{"formula": "HfSnPt2Se8", "sg": "C2/m", "xc": "MS1", "density of states within about 0.4 eV of the Fermi energy [states/eV per atom]": 0.186}
{"formula": "Nb2MoNi", "sg": "Fm-3m", "xc": "DFT-PBEsol", "bulk modulus B [GPa]": 216}
{"formula": "MgIr2Ge2", "sg": "Pmmn", "xc": "DFT-r2SCAN", "density of states within about 0.2 eV of the Fermi energy [states/eV per atom]": 0.290}
{"formula": "NaFeF6", "sg": "R-3", "xc": "MS1", "formation energy from the elements [eV/atom]": -2.04}
{"formula": "triclinic CaGe2O5", "case": "ε_biax = +1% in the (010) plane", "xc": "DFT-HSE06", "cell volume per atom [Å³/atom]": 11.6, "lab value": "unstrained CaGe2O5 (P-1): volume = 11.35 Å³/atom (diffraction)"}
{"formula": "SrMnZn3", "sg": "Pm-3m", "xc": "SevenNet-l3i5 (machine-learned potential)", "remark": "not the ground state", "polycrystalline shear modulus in the Voigt-Reuss-Hill approximation [GPa]": 17.02, "Hill-averaged Young's modulus [GPa]": 45.68, "highest phonon frequency at q = 0 for the cell used in the calculation [cm-1]": 266.3, "polycrystalline Poisson's ratio ν (Hill average)": 0.342}
{"formula": "NbV2As", "sg": "Cmcm", "case": "same cell size and shape as NbV2P", "xc": "DFT-r2SCAN", "density of states within about 0.2 eV of the Fermi energy [states/eV per atom]": 0.578}
{"formula": "Ta4SnC2Se", "sg": "P-6m2", "case": "uniaxially strained by +3% along [1-100]", "xc": "DFT-r2SCAN", "remark": "doubtful", "E(ε) − E(0) [meV/atom]": 6.460}